Simulation summary

Formula, Symmetry, Case, Theory, Remark, Result, experiment
InAlSTe2, -, "I substituting for Te (6-fold site) in a sheet, 7.14% I", PBE, -, geometric thickness (center to center of the outermost atoms) 6.815 angstrom; average bond length at the dopant site (6 nearest neighbors) 3.163 angstrom; relative change in area per atom 0.568 %, -
tetragonal germanium disulfide (GeS2), "I-42d, no. 122", "neutral S vacancy, 24-atom cell", HSE06@PBE, -, theoretical largest Eg near the Fermi energy 2.540 eV; theoretical ε(lowest unoccupied) − ε(highest occupied) 2.540 eV, undoped GeS2 (phase not stated): band gap = 3.4 eV
trigonal GeSSe, "P3m1, no. 156", -, PBE+D3(BJ), -, atomic volume 20.7 Å^3/atom, -
orthorhombic NaTh, "Cmmm, no. 65", -, r2SCAN, -, theoretical energy gap 0.00 eV, -
hexagonal AgAl, "P-6m2, no. 187", "(11-20)-oriented surface, 10.2 Å film", PBE, -, mean density of states in a window of roughly ±0.2 eV centred on EF 0.283 states/eV per atom, -
orthorhombic Ti2HfCN2, "Imm2, no. 44", -, r2SCAN, -, enthalpy of formation -1.66 eV/atom, -
ordered InSe0.5S0.5, -, "Sb on the Se site in a sheet, 1 in 8", r2SCAN, doubtful, electron affinity 5.59 eV, -
TiO2(B), C2/m, -, PBE, -, theoretical energy gap 2.79 eV, "band gap = 3.0 eV (TiO2 (B), n-type)"
monoclinic MgZnSi2N4, "Pc, no. 7", -, BLYP, -, enthalpy of formation -1.13 eV/atom, -
orthorhombic K2GeAs2, "Ibam, no. 72", "neutral As vacancy, 30-atom cell", PBE, -, theoretical largest Eg near the Fermi energy 0.452 eV; theoretical ε(lowest unoccupied) − ε(highest occupied) 0.188 eV, -
monoclinic WMoSSe3, "Cm, no. 8", -, PBE+D3(BJ), -, mean layer spacing 6.272 angstrom, -
tetragonal Ni2MnGa, "I4/mmm, no. 139", -, PBE, -, mean density of states in a window of roughly ±0.2 eV centred on EF 0.431 states/eV per atom; mean Fermi velocity ⟨vF⟩ 4.624 10⁵ m/s; spin polarization near the Fermi level 8.81 %; maximum local spin moment 3.210 Bohr magnetons, "Ni2MnGa (L2_1, Fm-3m): ordered moment = 2.74 μB (for Mn, extrapolated to 0 K by fit, polarised neutron scattering)"
B2 MgSc, -, "Pb on the Mg site, 1 in 16", r2SCAN, -, energy of substitution -1.32 eV, -
monoclinic InGaAl2N4, "Pm, no. 6", -, PBE, -, mean bond length at the Al site for 4-fold coordination 1.930 angstrom, -
Cu2WP2Cl2, -, "neutral Cl vacancy in a sheet, 28-atom cell", r2SCAN, -, geometric thickness (center to center of the outermost atoms) 3.205 angstrom; average displacement of first-nearest-neighbor atoms away from the defect site -0.138 angstrom; largest atomic shift in the host crystal 0.734 angstrom, -
"monoclinic silver(II,III) oxide (Ag3O4)", "P2_1/c, no. 14", "(010)-oriented surface, 13.8 Å film", CHGNet 0.3.0 (machine-learned potential), -, surface energy per unit area 0.59 J/m2, -
triclinic sodium orthostannate (Na4SnO4), "P-1, no. 2", "neutral Sn vacancy, 36-atom cell", PBEsol, -, net spin magnetisation per cell 4 Bohr magnetons; maximum local spin moment 0.892 Bohr magnetons, -
cubic indium (In), "I-43d, no. 220", "(001)-oriented surface, 9.0 Å film", r2SCAN, -, theoretical energy gap 0.00 eV, "bulk In (phase not stated): band gap = 0 eV (a metal, no gap)"
1T-titanium diselenide, -, "2D slab, 2 layers", rev-vdW-DF2, -, mean density of states in a window of roughly ±0.2 eV centred on EF 0.312 states/eV per atom, -
K2Te, Fm-3m, "I substituting for Te, 1 in 8", PBEsol+D3(BJ), -, theoretical largest Eg near the Fermi energy 1.818 eV; theoretical ε(lowest unoccupied) − ε(highest occupied) 0.000 eV, -
trigonal ordered CdS0.5Se0.5, "P3m1, no. 156", "neutral Cd vacancy (next to 1 S and 3 Se), 36-atom cell", r2SCAN, -, average displacement of first-nearest-neighbor atoms away from the defect site -0.197 angstrom; largest atomic shift in the host crystal 0.229 angstrom, -
monoclinic AgAuNi4Sn4, "Pm, no. 6", "As on the Sn site (site 2 of 4), 12.5% As", PW91, -, mean density of states in a window of roughly ±0.4 eV centred on EF 0.377 states/eV per atom, -
trigonal magnesium germanium nitride (MgGeN2), "P3m1, no. 156", "(11-20)-oriented surface, 9.6 Å film", PBEsol, -, theoretical energy gap 0.78 eV, "MgGeN2 (Pna21): band gap = 4.28 eV (film, optical transmittance)"
trigonal ordered Sn0.5Ge0.5Se2, "P-3m1, no. 164", "neutral Se-on-Ge antisite defect, 24-atom cell, from the pure elements", MACE-MPA-0 (machine-learned potential), doubtful: it includes the strain energy of another functional's geometry, energy of formation 0.90 eV, -